Simulation summary

crystal, symmetry, case, observed, method, result
δ-titanium dihydride, "Fm3̄m, no. 225", -, "a = 4.454 Å (high-temperature form, above 37 C), density = 3.75 g/cm³ (fcc)", PBE, a 4.419 Å; volumetric mass density 3.840 g cm⁻³; avg. NN distance r_NN 1.913 Å; smallest interatomic separation 1.913 Å
InGaAs₂, "P3m1, no. 156", "Zn incorporated on the In sublattice (ZnIn) (site 1 of 2), substitution level 1/8", -, r2SCAN, a 4.116 Å; unit cell dimension c 13.70 Å; average distance from the dopant site to its 4 nearest neighbors 2.441 Å; volume change per atom -1.847 %
wurtzite cadmium(II) selenide, -, "I incorporated on the Se sublattice (ISe), 5.56% I-doped", -, PBE, a 4.421 Å; unit cell dimension c 7.242 Å; average distance from the dopant site to its 4 nearest neighbors 3.068 Å; volume change per atom 2.688 %
Hf₃Zr₂S₅Te₅, "P3m1, no. 156", -, -, PBE+D3(BJ), a 3.737 Å; unit cell dimension c 31.15 Å
WO3, Pm-3m, -, a = 3.772 Å (powder), PBE, a 3.834 Å
Ga₂AlAs₂Sb, "P3m1, no. 156", "Mg incorporated on the Ga sublattice (MgGa) (next to 1 As and 3 Sb), substitution level 1/8", -, PBE, a 4.155 Å; unit cell dimension c 10.44 Å; average distance from the dopant site to its 4 nearest neighbors 2.691 Å; volume change per atom 0.621 %
LuNi2B2C, I4/mmm, -, a = 3.462 Å (298 K), PBE, a 3.472 Å; unit cell dimension c 10.57 Å; volumetric mass density 8.495 g cm⁻³; avg. NN distance r_NN 1.849 Å; smallest interatomic separation 1.491 Å
Pt (platinum), "I4/mmm, no. 139", -1% biaxial strain in the (001) plane, -, PBE, a 2.777 Å; unit cell dimension c 4.026 Å